Simulation summary

GFN1-xTB (tight binding) gives hexagonal close-packed ruthenium a volume of 14.1 Å³/atom. Measurements on it find a volume of 13.55 Å³/atom (diffraction). PBEsol gives Sc2InGaO6 [Cm, no. 8] ((001) biaxial strain, ε = +1.2%) a volume of 12.0 Å³/atom. PBE predicts that MnNiZn2Te4 [Pmm2, no. 25] (remark: doubtful) has a volume of 28.3 Å³/atom. MACE-MPA-0+D3(BJ) (machine-learned potential) gives HfZr3O8 [P1, no. 1] (uniaxial strain ∥ [001]: +3%) a volume of 12.1 Å³/atom. PBE gives LiMnAsO4 [Pnma] (remark: not the ground state) a volume of 12.0 Å³/atom. MACE-MPA-0 (machine-learned potential) gives Ta3TiC4 [Pm-3m] a volume of 10.9 Å³/atom. PBE+D3(BJ) gives W2MoReS8 [P-6m2, no. 187] a volume of 17.3 Å³/atom. r2SCAN gives W4Mo3N7 [P-6m2] (+1.2% biaxial strain in the (11-20) plane) a volume of 10.4 Å³/atom. PBE+D3 predicts that zinc-blende aluminum arsenide [F-43m, no. 216] ((001) biaxial strain, ε = -1%) has a volume of 23.3 Å³/atom. In the lab, unstrained AlAs (F-43m) shows a volume of 22.67 Å³/atom (diffraction). PBE gives Ga3As2Bi [I-4m2, no. 119] a volume of 26.8 Å³/atom. LDA predicts that MoVP2Cl2 [P-6m2, no. 187] has a volume of 15.7 Å³/atom. PBE gives zinc-blende InP [F-43m] a volume of 26.3 Å³/atom. When InP (F-43m) is measured, the volume is 25.03 Å³/atom (diffraction). MACE-MPA-0 (machine-learned potential) predicts that LuCoGa5 [P4/mmm] has a volume of 16.9 Å³/atom. SevenNet-l3i5 (machine-learned potential) gives W2MoGe3Si3 [Cm, no. 8] ((001) biaxial strain, ε = +0.75%) a volume of 14.7 Å³/atom. PET-MAD-S 1.6 (machine-learned potential) predicts that cubic cesium hexafluoroaluminate [Fm-3m, no. 225] has a volume of 19.8 Å³/atom. In experiments on it, the volume is 20.26 Å³/atom (diffraction). revPBE+D3(BJ) gives indium monotelluride [C2/m, no. 12] (remark: doubtful: it relaxed to a cell whose proportions differ from the given one's by over 8%) a volume of 29.6 Å³/atom. In the lab, InTe (Fm-3m) shows a volume of 29.22 Å³/atom (diffraction). r2SCAN gives cubic lead hafnate a volume of 14.0 Å³/atom. In the lab, PbHfO3 (Pbam) shows a volume of 14.10 Å³/atom (100 K, diffraction). GFN1-xTB (tight binding) predicts that GaAl4P5 [I-4m2, no. 119] ((001) biaxial strain, ε = +0.5%) has a volume of 21.7 Å³/atom. MACE-MPA-0 (machine-learned potential) gives Hf2VN3 [P-3m1, no. 164] ((11-20) biaxial strain, ε = -1.2%) a volume of 10.6 Å³/atom. SevenNet-0 (machine-learned potential) predicts that GeSi9 [R3m, no. 160] ((0001) biaxial strain, ε = -3%) has a volume of 19.9 Å³/atom. PBEsol predicts that Ta2Ru2CN3 [C2/m] has a volume of 10.3 Å³/atom. r2SCAN gives Al3In [Pm-3m, no. 221] ((111) biaxial strain, ε = +1.5%) a volume of 18.7 Å³/atom. PBEsol gives In3AlO6 [R3, no. 146] (uniaxial strain ∥ [1-100]: +0.75%) a volume of 11.6 Å³/atom. rVV10 gives GeSn3O4 [P4mm, no. 99] a volume of 17.8 Å³/atom.